DFT results

- triclinic CHfSiO₆ in P1: DFT-PBEsol mean atomic volume 12 A^3/atom
- rhombohedral ordered Cd₀.₆₂₅Hg₀.₃₇₅S₀.₈₇₅Se₀.₁₂₅ in R3m: PET-MAD-S 1.6 (machine-learned potential) mean atomic volume 26 A^3/atom
- hexagonal NiBNP in P6̄m2: DFT (LDA) mean atomic volume 13 A^3/atom
- hexagonal ordered In₀.₅Ga₀.₅S₀.₅Se₀.₅ in P6̄m2, at 2 GPa: MACE-MPA-0+D3(BJ) (machine-learned potential) mean atomic volume 24 A^3/atom
- rhombohedral Sn₂Sb₂Te₅ in R3m, -1% biaxial strain in the (0001) plane: rev-vdW-DF2 mean atomic volume 33 A^3/atom
- CaZn3O4 in Fmm2, I-4 order: DFT-r2SCAN mean atomic volume 13 A^3/atom
- monoclinic ordered Ba₀.₅Sr₀.₅TiO₃ in Cm: rigid-ion Morse (force field) (remark: doubtful) mean atomic volume 12 A^3/atom
- tetragonal SnCdO₂ in P4mm: r2SCAN+rVV10 mean atomic volume 17 A^3/atom
- tetragonal WNiAl₃ in I4mm, at 10 GPa: SevenNet-l3i5 (machine-learned potential) mean atomic volume 13 A^3/atom
- orthorhombic manganese(II) selenide in Pmc2₁: DFT (LDA) mean atomic volume 22 A^3/atom; vs expt.: MnSe (P63mc): volume = 24.70 Å³/atom (diffraction)
- nickel: DFT (LDA) mean atomic volume 10 A^3/atom; vs expt.: volume = 10.94 Å³/atom (293 K, diffraction)
- KI in Fm-3m, at 4.5 GPa: DFT-r2SCAN mean atomic volume 36 A^3/atom; vs expt.: KI (Fm-3m) at ambient pressure: volume = 43.78 Å³/atom (diffraction)
- hexagonal B₂NP in P6̄m2, at 3 GPa: r2SCAN+D3(BJ) mean atomic volume 12 A^3/atom
- rhombohedral Ge₇S₃Se₄ in R3m, R3m order with 14% unlike pairs: DFT-PBEsol mean atomic volume 21 A^3/atom
- hexagonal ordered Cd₀.₇₅Zn₀.₂₅O in P6̄m2: DFT (LDA) mean atomic volume 14 A^3/atom
- cubic CaMoO₃ in Pm3̄m, at 20 GPa: DFT-PBE mean atomic volume 11 A^3/atom; vs expt.: CaMoO3 (Pnma) at ambient pressure: volume = 11.84 Å³/atom (diffraction)